First-principles data

Compound, Symmetry, System, observed, Functional, Remark, ω_max(Γ) [cm-1]
tetragonal TiCoIrAl, P4_222, -, -, PBEsol, without LO-TO splitting, 392
TiS2, -, "ultrathin sheet, under an in-plane biaxial strain of +3%", -, r2SCAN, without LO-TO splitting, 366
tetragonal Li2CdSiSe4, I-42m, -, -, SevenNet-0 (machine-learned potential), without LO-TO splitting, 396
hcp Ta, -, -, -, LDA, without LO-TO splitting, 193
trigonal Hg5MgS3Se3, P3m1, -, -, PET-OMat-S (machine-learned potential), without LO-TO splitting, 334
rhombohedral Ga2SeS, R3m, "(0001) biaxial strain, ε = -1%", "unstrained GaSe0.5S0.5 (alloy, layered hexagonal, P63/mmc): highest zone-centre phonon = 340 cm⁻¹ (Raman spectroscopy)", rev-vdW-DF2, without LO-TO splitting, 332
CsCrO2, Fd-3m, -, -, MACE-MPA-0 (machine-learned potential), without LO-TO splitting, 555
tetragonal TiRuCu, I4mm, -, -, PBEsol, without LO-TO splitting, 282
Hf4ZrAg5, P4/mmm, -, -, PET-OMat-S (machine-learned potential), without LO-TO splitting, 156
wurtzite HgTe, P63mc, on the lattice of CdTe, "HgTe (zinc blende, F-43m): highest zone-centre phonon = 116 cm⁻¹ (film, 1.5 K, resonant Raman scattering)", r2SCAN, without LO-TO splitting, 136
cubic UPt4Au, F-43m, -, -, PET-OMat-S (machine-learned potential), without LO-TO splitting, 256
monoclinic SrSi4O9, C2, -, -, HISS, without LO-TO splitting, 1075
tetragonal Mg5Pd4Pt, P4/mmm, -, -, MACE-MPA-0 (machine-learned potential), doubtful: it relaxed to a cell whose proportions differ from the given one's by over 8%; without LO-TO splitting, 290
tetragonal Ni8CuAg, P4/m, -, -, MACE-MPA-0 (machine-learned potential), without LO-TO splitting, 250
Hf4PbC2As, P-6m2, -, -, PET-OMat-S (machine-learned potential), without LO-TO splitting, 548
tetragonal PdIn2, I4/mcm, -, -, HSE12s, without LO-TO splitting, 190
tetragonal Pt2NiSn, P4/mmm, -, -, HSE06, without LO-TO splitting, 199
Sn2Mg3S4Se, R3m, -, -, SevenNet-0 (machine-learned potential), without LO-TO splitting, 334
tetragonal SnO2, P4_2/mnm, at the lattice parameters of TiO2, "unstrained SnO2 (rutile, P42/mnm): highest zone-centre phonon = 777 cm⁻¹ (single crystal, B2g mode)", PBEsol, without LO-TO splitting, 946
B2 HfRu, -, uniaxial strain ε = +1.5% along [111], -, PET-MAD-S 1.6 (machine-learned potential), without LO-TO splitting, 157
tetragonal TiMn2In, P4/mmm, -, -, MACE-MPA-0 (machine-learned potential), without LO-TO splitting, 230
monoclinic C2H5N7O4, P2_1/c, at 1.5 GPa, -, CHGNet 0.3.0+D3(BJ) (machine-learned potential), doubtful: it relaxed to a cell whose proportions differ from the given one's by over 8%; without LO-TO splitting, 3255
monoclinic KTaI6, C2/m, -, -, PET-OMat-S+D3(BJ) (machine-learned potential), without LO-TO splitting, 162
RbLiSe, P4/nmm, +1.2% uniaxial strain along [100], -, rev-vdW-DF2, without LO-TO splitting, 365